AgNO3 (R3c): calculated and measured properties

### Lattice constant c
| source | value | notes |
|---|---|---|
| PBEsol | 16.98 Å | calculated |
| measured | 16.58 Å | diffraction structure determination |

### Lattice constant a
| source | value | notes |
|---|---|---|
| PBEsol | 5.091 Å | calculated |
| measured | 5.16 Å | diffraction structure determination |